DFT results

PdPtSe4 in P21/c, biaxially strained by +1% in the (001) plane | optB88-vdW | mean atomic volume 23.7 A^3/atom
GaInSSe in P-6m2, biaxially strained by -1.5% in the (0001) plane | PBE+D3(BJ) | mean atomic volume 24.8 A^3/atom
LiCl in P63mc, -0.8% biaxial strain in the (0001) plane | PBEsol | mean atomic volume 20.0 A^3/atom; vs experiment: unstrained LiCl (Fm-3m): volume = 17.00 Å³/atom (diffraction)
AlTlPAs in P3m1 | PBE | mean atomic volume 26.0 A^3/atom
KCsCl2 in Cmcm | revPBE+D3(BJ) | mean atomic volume 37.2 A^3/atom
bismuth(III) telluride (Bi2Te3) in R-3m | PBE+D3 | mean atomic volume 34.3 A^3/atom; vs experiment: volume = 33.87 Å³/atom (diffraction)
ZnPtSeTe in P4/mmm, uniaxial strain ε = +2.4% along [110] | PET-MAD-S 1.6 (machine-learned potential) | mean atomic volume 20.8 A^3/atom
Sn7Ge3Si2 in P3m1 | PBE | mean atomic volume 30.3 A^3/atom